DFT results

Within r²SCAN, La4Ni3PtSi4 (space group C2) is found to have a heat of formation of -0.86 eV per atom. Within PBEsol, BeHg3S4 (space group #121) is found to have a single-crystal elastic constant C13 of 58.74 GPa, a single-crystal elastic constant C33 of 85.42 GPa, a single-crystal elastic constant C44 of 31.09 GPa, a Poisson's ratio (Voigt–Reuss–Hill average) of 0.348, a polycrystalline longitudinal sound velocity of 3.763 km s⁻¹ and a transverse elastic wave velocity in the polycrystal of 1.816 km s⁻¹. Within HSE06, CaAg3Ga2 (space group #65) ((001) plane strained biaxially by +1%) is found to have an atomic volume of 20.3 Å3/atom. BaSrSnO4 (space group #63) was studied in HSE06, where its frequency of the lowest Γ-point optical mode (negative values denote imaginary frequencies) equals -66.34 1/cm. Y2O (space group #70) was studied in HSE06, where its computed bandgap equals 0.00 eV. Within r2SCAN+D3(BJ), 4H-germanium (uniaxially strained by -2.4% along [11-20]) is found to have an atomic volume of 22.2 Å3/atom. In experiments on unstrained Ge (Fd-3m), the volume is 22.63 Å³/atom (diffraction). Within r²SCAN, SrIrZn2 (space group #160) is found to have an atomic volume of 22.1 Å3/atom. Within rev-vdW-DF2, TiTa2VC2 (space group Pm) is found to have a density of states within about 0.2 eV of the Fermi energy of 0.422 states/eV per atom. Within SOGGA11, V3CuN (space group #221) is found to have a frequency of the lowest Γ-point optical mode (negative values denote imaginary frequencies) of 184.0 1/cm. Within BLYP, Cs2KInCl6 (space group #148) (remark: doubtful) is found to have a direction-averaged hole mass m_h (harmonic mean) of 3.779 m_0. Within PBEsol, YAgAuIn (space group #119) is found to have a density of states within about 0.4 eV of the Fermi energy of 0.371 states/eV per atom, a highest Γ-point phonon frequency of the simulation cell of 175.0 1/cm and an enthalpy of mixing ΔH_mix from the Fm-3m end members YAg2In and YAu2In of -12.01 meV/atom. Within PET-OMat-S (machine-learned potential), CdHg2ZnS4 (space group #8) is found to have an atomic volume of 24.9 Å3/atom. Ti2BC (space group #38) was studied in r²SCAN, where its atomic volume equals 9.8 Å3/atom. ordered In0.5Ga0.5S (space group #11) ((010) plane strained biaxially by +2.4%) was studied in MACE-MPA-0 (machine-learned potential), where its atomic volume equals 32.1 Å3/atom. Within HSE06, CdCl3 (space group #5) is found to have a heat of formation of -0.83 eV per atom. In3Ga2P4Sb (space group #160) ((0001) plane strained biaxially by -0.8%) was studied in r2SCAN+D4, where its computed bandgap equals 0.00 eV. TaNb2Mo3 (space group #123) was studied in r²SCAN, where its phonon-limited basal-plane resistivity at 300 K equals 4.616 micro-ohm cm, its phonon-induced electrical resistivity in the c direction at 300 K equals 5.658 micro-ohm cm, its electron-phonon coupling constant λ equals 0.281 and its electron mean free path (EMFP) at 300 K equals 14.97 nm. ZrAuCu4 (space group #216) ((111) plane strained biaxially by +1.6%) was studied in HISS, where its atomic volume equals 14.3 Å3/atom. Within LAK, SrNiMn2 (space group #160) (remark: not the ground state; doubtful: it includes the strain energy of another functional's geometry) is found to have a heat of formation of 0.03 eV per atom. Ga2ZnSnN4 (space group #6) was studied in HSE06, where its computed minimum direct band gap equals 1.514 eV. Within MACE-MPA-0 (machine-learned potential), TaFe2Rh (space group #139) is found to have a heat of formation of -0.16 eV per atom. V5Pd (space group #65) was studied in MACE-MPA-0 (machine-learned potential), where its frequency of the lowest Γ-point optical mode (negative values denote imaginary frequencies) equals 110.5 1/cm. Within r²SCAN, SrFeCoSi2 (space group I-4m2) (+0.75% biaxial strain in the (001) plane) is found to have a perpendicular strain ε_⊥ along the (001) normal of -0.717 %. Within SCAN+rVV10, GaAlNP (space group #156) (uniaxially strained by +4.5% along [0001], zero transverse strain) is found to have an E(ε) − E(0) of 27.17 meV/atom and a σ (uniaxial, tension positive) of 11.56 GPa.